First-principles data

Calculations on SiSbSe3 in R-3 with rVV10 yield a theoretical electronic band gap of 0.23 eV.

With r2SCAN+D3(BJ), we obtain for K4InBrCl4 in Cm a theoretical electronic band gap of 3.60 eV.

With PBEsol, we obtain for the (100) Rh2Cu5 surface in C2/c (11.4-Å-thick slab) a theoretical electronic band gap of 0.00 eV.

Calculations on a (110) film of YScAuAg (about 10 Å thick, with Zn for the outermost Ag) with HSE06 yield a theoretical electronic band gap of 0.00 eV.

Calculations on TaNbIn in I4mm with PBEsol yield a theoretical electronic band gap of 0.00 eV.

With HSE06+D3, we obtain for a sheet of magnesium tungsten oxide in C2/c (1-layer slab) a theoretical electronic band gap of 5.78 eV. Experiment gives bulk MgWO4 (wolframite, monoclinic, P2/c) a band gap of 4.06 eV.

With r2SCAN, we obtain for the (11-20) surface of RbGeSbBr6 in P312 (7.2 Å film) a theoretical electronic band gap of 2.85 eV.

Calculations on the (11-20) CaPdCuZn surface in R3m (8.5-Å-thick slab) with HSE06 yield a theoretical electronic band gap of 0.00 eV.

With r2SCAN+rVV10, we obtain for a sheet of Te2O3F2 in P-1 (2 layers) a theoretical electronic band gap of 3.96 eV.

Calculations on the (11-20) YScCS surface in P6_3mc (8.9-Å-thick slab) with PBEsol (remark: doubtful: the gap is so narrow that the bands may be crossed or inverted) yield a theoretical electronic band gap of 0.13 eV.

Calculations on the (11-20) surface of InGaF6 in R-3 (7.8 Å film) with r2SCAN+D3(BJ)-ATM yield a theoretical electronic band gap of 4.31 eV.

Calculations on Mo3RuCN in C2 with MVS yield a theoretical electronic band gap of 0.00 eV.

With HSE06, we obtain for C16N8H48BrCl3 in P1 a theoretical electronic band gap of 6.40 eV.

Calculations on the (110) surface of Hf5MoFe4 in P4/mmm (4.4 Å film) with r2SCAN yield a theoretical electronic band gap of 0.00 eV.

With HSEsol, we obtain for GdAgSi in P-62m a theoretical electronic band gap of 0.00 eV.

Calculations on RaI3Br in P1 with HSE06 yield a theoretical electronic band gap of 2.56 eV.